We ran PET-OMAD-S (machine-learned potential) on Al4PSb2As (space group Pmm2) and found that its average volume per atom is 25 Å^3/atom.
When AlN (space group P-6m2) is calculated with rVV10, the average volume per atom is 13 Å^3/atom. In the lab, AlN (P63mc) shows a volume of 10.43 Å³/atom (diffraction).